How well do first-principles methods describe ThMg2 (Fd-3m)?

### Volume
| source | value | notes |
|---|---|---|
| DFT (PBEsol) | 25.24 Å³/atom | calculated |
| DFT (PBE) | 26.12 Å³/atom | calculated |
| PET-OMat-S (machine-learned potential) | 26.06 Å³/atom | calculated |
| r2SCAN meta-GGA | 26.1 Å³/atom | calculated |
| measured | 26.23 Å³/atom | diffraction |

### Lattice constant a
| source | value | notes |
|---|---|---|
| r2SCAN meta-GGA | 8.552 Å | calculated |
| DFT (PBEsol) | 8.46 Å | calculated |
| measured | 8.57 Å | β, MgCu2 type |